DFT results

| compound | space group | system | theory | remark | result | experiment |
|---|---|---|---|---|---|---|
| NbWC | P4/nmm | - | r2SCAN | - | DOS near EF (about ±0.2 eV) 0.445 states/eV per atom | - |
| A15 Ta3Au | - | - | PBEsol | - | DOS near EF (about ±0.2 eV) 1.400 states/eV per atom; shear modulus (VRH average) 75.96 GPa; Young's modulus E in the Hill approximation 204.4 GPa; stiffness matrix element C11 423.9 GPa; stiffness matrix element C12 119.4 GPa; stiffness matrix element C44 45.78 GPa | - |
| A15 Ti3Ir | Pm-3n | - | PBEsol | - | lattice parameter a 4.954 Å; mass per unit volume 9.174 g/cm³; average nearest-neighbor distance ⟨dNN⟩ 2.550 Å | a = 5.012 Å (A15) |
| HfTaCN | P4/mmm | - | SevenNet-0 (machine-learned potential) | - | cell volume per atom 11.5 Å3/atom | - |
| Al | Fm-3m | +1.5% biaxial strain in the (001) plane | PBE+D4 | doubtful: the k-mesh, or the interpolation on it, may be too coarse | total energy per atom referenced to zero strain 4.724 meV atom⁻¹; average in-plane stress (tensile positive) 2.680 GPa | - |
| Hf2CuAl | Fm-3m | - | r2SCAN | - | E_f -0.21 eV per atom | - |
| marcasite-type OsP2 | Pnnm | - | PBEsol | - | Debye temperature from elastic constants 558.7 K | - |
| titanium orthosilicate (TiSiO4) | I-4m2 | ε_[110] = -1.2%, uniaxial | rigid-ion Morse (force field) | - | cell volume per atom 10.1 Å3/atom | - |
| SnSi5 | I-4m2 | - | B3LYP | - | calculated E_gap 1.57 eV | - |
| iridium oxide (IrO2) | P4_2/mnm | +2.4% biaxial strain parallel to (001) | r2SCAN | - | cell volume per atom 11.0 Å3/atom | unstrained IrO2 (P42/mnm): volume 10.68 Å³/atom (diffraction) |
| bcc barium | - | at 3 gigapascals | LDA | - | cell volume per atom 42.4 Å3/atom | Ba (Im-3m) at ambient pressure: volume 63.44 Å³/atom (300 K, diffraction) |
| Al3Pt | Pm-3n | - | PBEsol | - | VRH Poisson's ratio 0.341; speed of sound (longitudinal, polycrystalline) 5.160 km/s; polycrystalline transverse sound velocity 2.533 km/s; Debye temperature from elastic constants 343.0 K | - |